With r²SCAN, we obtain for orthorhombic Nd₃Cu₄Sn₂Ge₂ in Immm a calculated density of 8.00 g cm⁻³, an E_hull (compound itself excluded from the hull) of -22 meV atom⁻¹ and an electronic DOS g(EF) of 0.20 per eV per atom.
Calculations on rhombohedral BaZr(BO₃)₂ in R3̄c with HSE yield a calculated VBM–CBM gap of 6.0 eV.
Experiment gives Yb2FeS4 (Fd-3m) a volume of 22.73 Å³/atom (diffraction). With r²SCAN, we obtain for Yb₂FeS₄ thiospinel a V/N of 23 Å^3/atom.
With Boltzmann equation in the hybrid HSE06, we obtain for orthorhombic BiGaO₃ in Pcca a relative coherence contribution to the lattice thermal conductivity at 300 K (BTE, HSE06) of 16.16 %, a κ_lat anisotropy (most conductive over least conductive direction) at T = 300 K in HSE06 of 2.57, a lowest principal lattice thermal conductivity κ_lat at T = 300 K with the HSE06 hybrid functional of 1.66 W/m-K, a HSE06 average phonon linewidth-to-frequency ratio at 300 K of 2.7 % and a direction-averaged lattice thermal conductivity κ_lat at 300 K from the HSE06 phonon BTE of 2.88 W/m-K.